| Formula | Space group | System | Theory | Result | experimental value |
|---|---|---|---|---|---|
| AgAl₃ | I4/mmm, tetragonal | - | AM05 | product of resistivity and electron mean free path in the ab plane 6.451 10⁻¹⁶ Ω m²; ρ × λ parallel to the c axis 7.311 10⁻¹⁶ Ω m² | - |
| 4H-metallic silver | - | -3% biaxial strain in the (0001) plane | DFT (PBEsol) | DOS within ~0.2 eV of E_F 0.268 states/eV per atom; mean Fermi velocity ⟨v_F⟩ 13.91 10⁵ m/s; intraband plasma frequency ω_p (isotropic average) 9.207 eV; basal-plane Drude plasma energy ħω_p 9.282 eV; Drude plasma energy ħω_p along the c axis 9.053 eV; bulk resistivity × MFP, directional mean 8.210 10⁻¹⁶ Ω m² | unstrained Ag (Fm-3m): plasma energy 9.12 eV (Drude model), plasma energy 8.88 eV (Drude fit to reflectance), plasma energy 9.17 eV (Drude fit to measured dielectric function) |
| ordered Ta₀.₅Nb₀.₅ | Pm-3m, cubic | - | DFT (PBE) | DOS within ~0.2 eV of E_F 1.449 states/eV per atom; mean Fermi velocity ⟨v_F⟩ 5.426 10⁵ m/s; intraband plasma frequency ω_p (isotropic average) 9.182 eV; bulk resistivity × MFP, directional mean 3.975 10⁻¹⁶ Ω m² | - |
| hexagonal WC | P-6m2 | - | DFT (PBEsol) | ρ × λ parallel to the c axis 27.74 10⁻¹⁶ Ω m² | - |
| Hf₃WAl₂C₂ | P3m1, trigonal | - | PET-MAD-S 1.6 (machine-learned potential) | bulk elastic modulus 149 GPa | - |
| alpha-quartz silicon(IV) oxide | P3₁21, trigonal | +2.4% biaxial strain in the (0001) plane, other dimensions held | non-SCC DFTB (tight binding) | E_strain 3.165 meV/atom; ⟨σ_∥⟩ (tension positive) 1.652 GPa | - |
| SnSi3 | P3m1 | +1% biaxial strain in the (0001) plane | DFT (PBEsol) | c44 35.30 GPa; E_strain 2.407 meV/atom; ⟨σ_∥⟩ (tension positive) 1.593 GPa; Poisson's ratio (Hill) 0.252; isotropic aggregate V_P 5.860 km s⁻¹; polycrystalline shear wave velocity 3.376 km s⁻¹ | - |
| Cu (copper) | - | - | DFT-LDA | c44 110.5 GPa; intraband plasma frequency ω_p (isotropic average) 9.502 eV; bulk resistivity × MFP, directional mean 6.341 10⁻¹⁶ Ω m²; Poisson's ratio (Hill) 0.343; isotropic aggregate V_P 5.497 km s⁻¹; polycrystalline shear wave velocity 2.689 km s⁻¹ | C44 75.46 GPa (fcc, 300 K, resonant ultrasound spectroscopy), plasma energy 8.9 eV, Poisson's ratio 0.34 (fcc, 293 K), longitudinal speed of sound 4.76 km/s (polycrystal, 295 K), transverse speed of sound 2320 m/s (A1 (fcc)) |